Within HSE06@PBE, Bi2SnSb2Te7 (space group P-3m1) (under 0.5 GPa pressure) (remark: doubtful: the step to a band edge, which was taken from another method's bands, may not hold here) is found to have a theoretical band gap E_g of 0.26 eV.
GaVO4 (space group Cmmm) was studied in MACE-MPA-0+D3(BJ) (machine-learned potential) (remark: without LO-TO splitting), where its highest Γ-point phonon frequency equals 757 cm-1.
Within MACE-MPA-0 (machine-learned potential), Eu2OTe (space group R-3m) (+2.4% axial strain in the [11-20] direction) is found to have a cell volume per atom of 24.1 Å³ per atom.
Within PBE0@PBE, ordered In0.75Al0.25P (space group P-43m) (+2.4% biaxial strain parallel to (001), zero out-of-plane strain) is found to have a theoretical band gap E_g of 2.13 eV. As measured, In0.75Al0.25P (alloy, P63mc) has a band gap of 2.05 eV (nanostructure, 300 K, cathodoluminescence).
Within DFT (LDA), Zn17Lu2 (space group R-3m) is found to have an average DOS within approximately ±0.4 eV of the Fermi level of 0.229 states/eV per atom.
SrCaBi (space group I4/mmm) was studied in SevenNet-0 (machine-learned potential), where its polycrystalline shear modulus in the Voigt-Reuss-Hill approximation equals 9.57 GPa, its polycrystalline Young's modulus (Hill) equals 25.33 GPa, its stiffness matrix element C11 equals 33.23 GPa, its stiffness matrix element C12 equals 16.73 GPa, its stiffness matrix element C13 equals 16.73 GPa and its stiffness matrix element C33 equals 53.29 GPa.
Ti2ZrBa3O9 (space group Pmm2) (sheared by +3.38% between the [100] and [010] axes) was studied in r2SCAN+rVV10 (remark: doubtful: the cell may not be fully relaxed), where its theoretical smallest direct gap equals 2.834 eV.
Within PET-OMat-S+D3(BJ) (machine-learned potential), AlIn2Sc2N5 (space group R3m) is found to have a polycrystalline shear modulus in the Voigt-Reuss-Hill approximation of 122.6 GPa, a polycrystalline Young's modulus (Hill) of 304.2 GPa, a stiffness matrix element C11 of 373.4 GPa, a stiffness matrix element C12 of 125.3 GPa, a stiffness matrix element C13 of 90.78 GPa and a stiffness matrix element C33 of 400.3 GPa.
Within HSE06@PBE, ordered InSe0.875S0.125 (space group P3m1) (sheared by +2.25% between the [11-20] and [0001] axes) is found to have a theoretical band gap E_g of 0.90 eV.
InGa4P2Sb3 (space group R3m) (+1.5% biaxial strain in the (0001) plane, other dimensions held) was studied in PET-OMat-S (machine-learned potential), where its strain energy per atom equals 4.757 meV per atom and its average in-plane stress (σ_xx + σ_yy)/2 (tensile > 0) equals 1.765 GPa.
Within LDA+U, MoV2WO10 (space group P-4) is found to have a magnetic moment of 0.14 Bohr magnetons per atom.
Within WC, bcc elemental iron (+4.5% biaxial strain parallel to (111), zero out-of-plane strain) is found to have a magnetic moment of 2.22 Bohr magnetons per atom. In the lab, unstrained Fe (Im-3m) shows a saturation moment per atom of 2.22 μB (from saturation magnetisation).
Within DFT-PBE, NbSn3S8 (space group P-6m2) (remark: doubtful) is found to have an average DOS within approximately ±0.4 eV of the Fermi level of 0.308 states/eV per atom.
ordered W0.25Mo0.75S2 (space group Imm2) ((010) biaxial strain, ε = +1.6%) was studied in TPSS, where its harmonic average of the effective mass of holes over crystal directions equals 0.625 m_0.
Within PET-OMat-S (machine-learned potential), GeTe (germanium monotelluride) (space group Pnma) is found to have a cell volume per atom of 29.3 Å³ per atom. As measured, GeTe (Fm-3m) has a volume of 26.81 Å³/atom (diffraction).
Pt8GeSi7 (space group Cm) was studied in MACE-MPA-0 (machine-learned potential), where its polycrystalline shear modulus in the Voigt-Reuss-Hill approximation equals 63.15 GPa and its polycrystalline Young's modulus (Hill) equals 170.3 GPa.